DFT results

Task: estimate the r2SCAN+U result for orthorhombic FeMn₂KO₆ [Cmcm].
Answer: mean atomic volume 14.0 Å³ per atom

Task: estimate the r2SCAN meta-GGA result for NaAu2Tl [P63/mmc].
Answer: mean atomic volume 22.4 Å³ per atom

Task: estimate the r2SCANh result for monoclinic AuAgLi₂S₂ [C2/m].
Answer: mean atomic volume 19.5 Å³ per atom

Task: estimate the DFT (PBEsol) result for monoclinic Ta₄Cu₂O₁₁ [C2/c].
Answer: mean atomic volume 12.2 Å³ per atom

Task: estimate the r2SCAN meta-GGA result for tetragonal Nb₄BaO₆ [P4/mmm].
Answer: mean atomic volume 13.1 Å³ per atom

Task: estimate the r2SCAN meta-GGA result for tetragonal ordered Hg₀.₅Cd₀.₂₅Zn₀.₂₅Se [P-42m].
Answer: mean atomic volume 27.5 Å³ per atom

Q: What does r2SCAN+D4 give for trigonal TeS [P3₂21]?
A: The mean atomic volume is 29.3 Å³ per atom.

Q: What does HSE06 hybrid DFT give for Rb7Pd6Se12I [R3m]?
A: The mean atomic volume is 29.9 Å³ per atom.

Q: What does r2SCAN meta-GGA give for orthorhombic AlMg₂Y₂LiB₁₂ [Pmc2₁]?
A: The mean atomic volume is 9.9 Å³ per atom.

Task: estimate the r2SCAN+rVV10 result for Au2SbAsTe2 [P21].
Answer: mean atomic volume 27.3 Å³ per atom

Task: estimate the r2SCAN meta-GGA result for orthorhombic Zr₂Sc₅N₈ [Immm].
Answer: mean atomic volume 12.3 Å³ per atom

Q: What does HSE06 hybrid DFT give for monoclinic Sn₂In₈O₁₅ [C2/c]?
A: The mean atomic volume is 12.9 Å³ per atom.

Task: estimate the vdW-DF-cx result for NbOBr2 [C2].
Answer: mean atomic volume 22.9 Å³ per atom

Task: estimate the DFT (PBEsol) result for TiO2 [C2/m].
Answer: mean atomic volume 12.9 Å³ per atom
Experimentally, TiO2 (P42/mnm) has a volume of 10.39 Å³/atom (300 K, diffraction).

Task: estimate the r2SCAN meta-GGA result for Ti2MoCu [P4/nmm].
Answer: mean atomic volume 15.1 Å³ per atom

Q: What does r2SCAN+U give for Fe2O3 [Ia-3]?
A: The mean atomic volume is 10.4 Å³ per atom.
As measured, Fe2O3 (R-3c) has a volume of 10.09 Å³/atom (diffraction).